crystal & space group & method & result & experimental value \\
\hline
YCu5S4 & Immm & r²SCAN & Y 4d electron count per atom (filled states) 2.1; Cu 3d electron count per atom (filled states) 9.8; DOS-weighted average of E − E$_{VBM}$ over occupied Cu 3d states -2.52 eV; S 3p electron count per atom (filled states) 4.9; DOS-weighted average of E − E$_{VBM}$ over occupied S 3p states -4.71 eV & - \\
DyZnAl & P6$_3$/mmc & r²SCAN & Bader partial charge averaged over Dy sites 1.42 e; Bader partial charge averaged over Zn sites -1.45 e; Bader partial charge averaged over Al sites 0.03 e & - \\
Tl$_2$PaSb$_2$Se$_6$ & C2/m & r²SCAN+rVV10 & E$_f$ -0.70 eV atom⁻¹ & - \\
RbBaCrF$_6$ & Imma & r²SCAN+U shifted to the HSE06 gap & a-axis refractive index at 589 nm 1.46; refractive index for 589 nm light polarised parallel to the b-axis 1.49; refractive index n in the crystallographic c direction at λ = 589 nm 1.48 & - \\
AgGaSnTe4 & I-4 & r²SCAN+rVV10 & Bader partial charge averaged over Ag sites 0.12 e; Bader partial charge averaged over Ga sites 0.68 e; Bader partial charge averaged over Sn sites 0.77 e; Bader partial charge averaged over Te sites -0.39 e & - \\
Tb8CoGa3 & P63mc & r²SCAN & net moment of the non-4f electrons 0.00 μB per formula unit & - \\
SrLaY2Ru & P4/mmm & r²SCAN & La 5d electron count per atom (filled states) 2.4; barycentre of the filled part of the La 5d band referenced to the Fermi energy -1.56 eV; La 4f electron count per atom (filled states) 0.2; barycentre of the filled part of the La 4f band referenced to the Fermi energy -1.41 eV; Y 4d electron count per atom (filled states) 1.9; barycentre of the filled part of the Y 4d band referenced to the Fermi energy -1.51 eV & - \\
tau-MnAl & - & r²SCAN & width of the hyperbolic region 0.00 eV; interband ε$_2$ averaged over 800–2500 nm 34 & - \\
La2Ni4GeP3 & P4mm & r²SCAN & electric field gradient V$_{zz}$ at Ge 11.9 ×10²¹ V/m²; asymmetry parameter of the electric field gradient at Ge 0.00; unsigned quadrupole coupling constant (QCC) of Ge 56.4 MHz; highest Ge NQR frequency 9.41 MHz & - \\
KNa$_{11}$ & P6/mmm & r²SCAN & imaginary part of the interband dielectric function at 0.5 eV 11; imaginary part of the interband dielectric function at 0.75 eV 2.8; imaginary part of the interband dielectric function at 1 eV 1.3; imaginary part of the interband dielectric function at 1.25 eV 0.74; imaginary part of the interband dielectric function at 1.5 eV 0.31; imaginary part of the interband dielectric function at 2 eV 0.14 & - \\
CaRhGaGe$_2$ & I$\bar{4}$m2 & HSE & calculated E$_g$ 0.00 eV & - \\
RbSrMnBr$_5$ & C2/c & r²SCAN+U+rVV10 & Rb 4p electron count per atom (filled states) 6.0; DOS-weighted average of E − E$_{VBM}$ over occupied Rb 4p states -9.20 eV; Mn 3d electron count per atom (filled states) 5.2; DOS-weighted average of E − E$_{VBM}$ over occupied Mn 3d states -2.79 eV; Br 4p electron count per atom (filled states) 5.7; DOS-weighted average of E − E$_{VBM}$ over occupied Br 4p states -1.26 eV & - \\
CmWN$_3$ & Ama2 & r²SCAN & electric field gradient V$_{zz}$ at W 12.8 ×10²¹ V/m²; asymmetry parameter of the electric field gradient at W 0.07 & - \\
BaCu$_2$BiSb & P4/nmm & r²SCAN+rVV10 & (ρλ)_max (worst transport axis) 59.6 ×10⁻¹⁶ Ω m² & - \\
Bi$_2$O$_2$ICl & P4mm & HSE & calculated smallest valence-to-conduction band separation at the same k-point 2.88 eV; calculated SOC-corrected band gap 1.89 eV; calculated direct band gap with SOC 2.17 eV & Bi2O2ICl (alloy, P4/nmm): band gap 1.86 eV (optical absorption edge) \\
Ca$_3$Au$_4$Al$_4$ & Immm & r²SCAN & optical dielectric constant (real part, 633 nm) -6.3; imaginary part of the dielectric constant at a wavelength of 633 nm 13 & - \\